Compound, Space group, Case, lab value, Method, Remark, Result
Hf2V2CN3, P4/mmm, -, -, DFT-LDA, doubtful, magnetic moment 0.08 Bohr magnetons per atom
rhombohedral ScTiN₂, No. 166, -, -, DFT-LDA, -, volume 9.9 Å³ per atom
orthorhombic Ga₅PAs₂Sb₂, No. 44, -, -, DFT (PBEsol), -, transverse wave speed cT in a polycrystalline solid 2.715 km s⁻¹; Debye temperature ΘD from the average sound velocity 309.7 K
hexagonal WTe₂ (tungsten ditelluride), No. 187, -, "WTe2 (1T', 6-layer polytype): band gap = 0.06 eV (quantum spin Hall monolayer on bilayer graphene/6H-SiC, ARPES)", HSE06 hybrid DFT, -, calculated band-gap energy 1.43 eV
tetragonal Pd₂AuAl, No. 123, -, -, r2SCAN meta-GGA, -, product of resistivity and electron mean free path in the ab plane 11.64 10⁻¹⁶ Ω m²; ρλ along the c-axis 9.672 10⁻¹⁶ Ω m²
orthorhombic Ti₃N₄ (titanium(IV) nitride), No. 62, -, -, DFT (PBEsol), -, enthalpy of formation -1.49 eV per atom
tetragonal MgLa₂Al, No. 123, -, -, r2SCAN+rVV10, -, enthalpy of formation -0.26 eV per atom
orthorhombic In₄AlP₂N₃, No. 44, -, -, PET-MAD-S 1.6 (machine-learned potential), -, enthalpy of formation -0.25 eV per atom
trigonal KGaPH, No. 156, -, -, DFT (PBEsol), -, compression modulus 39 GPa
rhombohedral MgAlPSe, No. 160, -, -, r2SCAN meta-GGA, -, mass density 2.897 g/cm3; mean NN distance 2.444 Å; lattice parameter along the a axis 3.983 Å; unit-cell parameter c 20.18 Å; average distance from the Mg site to its 4 nearest neighbors 2.530 Å
hexagonal Hf₃ZrTi₂N₆, No. 187, -, -, HSE06 hybrid DFT, doubtful: it includes the strain energy of another functional's geometry, enthalpy of formation -1.71 eV per atom
tetragonal HfZrV₂Ge₂, No. 107, -, -, DFT (PBEsol), without LO-TO splitting, highest phonon wavenumber at q = 0 (without LO–TO splitting) 293 cm^-1
tetragonal ZrMoIr₆, No. 123, -, -, DFT (PBEsol), -, electronic density of states near the Fermi level (within about 0.2 eV) 0.419 states/eV per atom; Hill shear modulus 211.0 GPa; Young's modulus E in the Hill approximation 521.9 GPa; second-order elastic constant C11 621.7 GPa; second-order elastic constant C12 133.2 GPa; second-order elastic constant C13 226.6 GPa
tetragonal SnSi₂, No. 119, -, -, HSE12, -, calculated band-gap energy 1.02 eV
tetragonal Ni₂CuTi, No. 139, -, -, LDA (VWN), -, electronic density of states near the Fermi level (within about 0.2 eV) 0.459 states/eV per atom; average band velocity magnitude at EF 3.838 10⁵ m/s
tetragonal InAl₂BN₄, No. 111, -, -, PBEsol on HSE06 bands + SOC, -, "mean mobility of electrons over crystal directions at 300 K 768.7 cm²/(V s); μe,ab (300 K) 869.9 cm²/(V s); mobility of electrons parallel to the c axis at T = 300 K 566.2 cm²/(V s); average electron mobility in the strained plane at 300 K 869.9 cm²/(V s); out-of-plane electron mobility at 300 K under in-plane strain 566.2 cm²/(V s); μp at 300 K (isotropic average) 188.5 cm²/(V s)"
tetragonal Mg₂AgInSe₄, No. 121, under 1 GPa pressure, -, r2SCAN meta-GGA, -, volume 26.6 Å³ per atom
trigonal BaFeAsO₆, No. 149, at the lattice parameters of BaRuAsO₆, -, evGW0@r2SCAN, -, calculated band-gap energy 2.87 eV
rhombohedral ordered AlAs₀.₂Sb₀.₈, No. 160, -, -, HSE06 hybrid DFT, -, "calculated direct gap Eg,dir 1.087 eV; orientationally averaged effective hole mass (harmonic average) 0.216 m0"
orthorhombic Sr₂MgBi₂, No. 36, -, -, HSE06 hybrid DFT, -, "calculated direct gap Eg,dir 0.976 eV"
cubic Mg₆GeO₈, No. 225, "(001) biaxial strain, ε = -1.5%", -, DFT (PBEsol), -, elastic strain energy 4.550 meV per atom; mean in-plane stress σ∥ (positive = tensile) -4.775 GPa
orthorhombic Zn₂CdSe₂Te, No. 36, -, -, r2SCAN+D4, -, conduction-band effective mass 0.11 m0
Sr2CN2F2, P-3m1, -, -, HISS, -, lowest Γ-point phonon frequency excluding acoustic modes (imaginary reported as negative) 74.23 cm^-1
Pt5Ag, P4/mmm, -, -, r2SCAN meta-GGA, -, lattice parameter along the a axis 2.781 Å; unit-cell parameter c 12.09 Å; mass density 19.25 g/cm3; mean NN distance 2.780 Å
MgBiO3, R-3, +2% biaxial strain in the (10-10) plane, -, HSE06 hybrid DFT, -, calculated band-gap energy 1.77 eV
tetragonal Y₄SiGeS₂, No. 119, -, -, r2SCAN meta-GGA, doubtful, room-temperature resistivity 34.0 μΩ·cm
Zn2SiO4, I-42m, -, "Zn2SiO4 (willemite, R-3): band gap = 5.4 eV", r2SCAN meta-GGA, -, "calculated direct gap Eg,dir 3.814 eV"
hexagonal HfZrMoN₃, No. 186, -, -, HISS, -, calculated band-gap energy 0.00 eV
orthorhombic Ca₂In₂I₅Cl, No. 38, -, -, TASK, -, conduction-band effective mass 1.70 m0
Bi3SbO2Te4, Cm, on the lattice of Bi3SbO2Se4, -, HSE06 hybrid DFT, -, calculated band-gap energy 0.85 eV
cubic MgHfIrGa, No. 216, -, -, r2SCAN meta-GGA, -, volume 16.2 Å³ per atom
10H-silicon carbide, No. 156, "(101̄0) biaxial strain, ε = +0.5%", unstrained SiC (P3m1): volume = 10.34 Å³/atom (diffraction), MEAM (force field), -, volume 10.4 Å³ per atom